DFT results

crystal & symmetry & case & functional & remark & calculated band gap [eV] & lab value \\
\hline
monoclinic Y2C3N6 & C2/m, no. 12 & uniaxial [010] strain of +2%, laterally clamped & DFT (PBEsol) & - & 2.42 & - \\
Hf6Ga2B & P4/mmm & - & DFT (PBEsol) & - & 0.00 & - \\
tetragonal PdGa5 & I4/mcm, no. 140 & - & DFT (r2SCAN) & - & 0.00 & band gap 0 eV (a metal, no gap) \\
hexagonal HfMo6P4 & P-6m2, no. 187 & at p = 1.5 GPa & hybrid DFT (HSE06) & - & 0.00 & - \\
Ta2Mn4FeIr & Pm & - & hybrid DFT (HSE06) & not the ground state & 0.00 & - \\
orthorhombic Sc4CSeS2 & Imma, no. 74 & Imma ordering, 62% unlike pairs & hybrid DFT (HSE06) & - & 0.00 & - \\
La3Rh2NiSn3 & P-62m & - & DFT (r2SCAN) & - & 0.00 & - \\
hexagonal ZnAgSb & P63mc, no. 186 & - & DFT (r2SCAN) & - & 0.00 & - \\